First-principles data

HSE06@PBE gives MgGeO3 (R32) a calculated band gap E_g of 4.43 eV. Measurements on MgGeO3 (Pbca) find an optical gap of 5.68 eV (polycrystal, 295 K, diffuse reflectance).